Computed values

* Sb2Se3 in Pnnm: LAK calculated Eg (direct) 0.623 eV; vs experiment: Sb2Se3 (orthorhombic, Pnma): smallest direct gap = 1.17 eV (298 K)
* BiGaS2Te in Imm2, No. 44: DFT-PBEsol calculated Eg (direct) 1.071 eV
* ScInAl2N4 in P3m1, No. 156, ε_biax = -3% in the (10-10) plane, all other strains zero: DFT-PBE calculated Eg (direct) 1.776 eV
* Sc5InN6 in P2/m, +0.8% biaxial strain in the (001) plane: DFT-HSE06 calculated Eg (direct) 1.534 eV
* Sn3PtS6Se2 in Cm: PBE+D3(BJ) calculated Eg (direct) 0.688 eV
* lithium niobate in C2/m, No. 12: HSE06@PBE calculated Eg (direct) 5.723 eV; vs experiment: LiNbO3 (R3c): smallest direct gap = 3.9 eV (single crystal, 298 K, direct transition)
* stannite Cu2HgSiTe4, ε_biax = -3.6% in the (001) plane, all other strains zero: PBEsol+D3 calculated Eg (direct) 0.355 eV
* ScSi2TaO8 in I-4m2, No. 119, +1.5% equibiaxial strain in (110): r²SCANh calculated Eg (direct) 5.272 eV
* α-germanium selenide in Pnma, No. 62: DFT-HSE06 calculated Eg (direct) 1.454 eV; vs experiment: smallest direct gap = 1.21 eV (orthorhombic layered, 300 K, photoreflectance)
* KSrCO3F in P-6m2, No. 187, ε_biax = +2% in the (0001) plane, all other strains zero: HSE06@PBE calculated Eg (direct) 5.723 eV; vs experiment: unstrained KSrCO3F (P-6m2): optical gap = 6.36 eV (single crystal, UV transmission cut-off wavelength)
* InBAsSb in R3m, No. 160: DFT (LDA) calculated Eg (direct) 0.301 eV
* t-tellurium, +1.5% equibiaxial strain in (10-10): DFT-PBEsol (remark: doubtful: the gap is so narrow that the bands may be crossed or inverted) calculated Eg (direct) 0.114 eV; vs experiment: unstrained Te (P3221): band gap = 0.33 eV
* Sc3AlN4 in C2/m, No. 12, under +4.5% shear between [100] and [010]: r²SCANh calculated Eg (direct) 2.426 eV
* K2Na3Ag3Se4 in Cm, +2% biaxial strain in the (001) plane: DFT-PBEsol calculated Eg (direct) 0.931 eV
* Nb2O5 in Pbam, +1.5% biaxial strain in the (001) plane, other dimensions held: DFT-PBE calculated Eg (direct) 2.604 eV; vs experiment: unstrained Nb2O5 (orthorhombic, Pbam): band gap = 3.5 eV
* WMoSTe3 in P3m1, +3.6% shear strain between [11-20] and [0001]: PBE0 calculated Eg (direct) 1.774 eV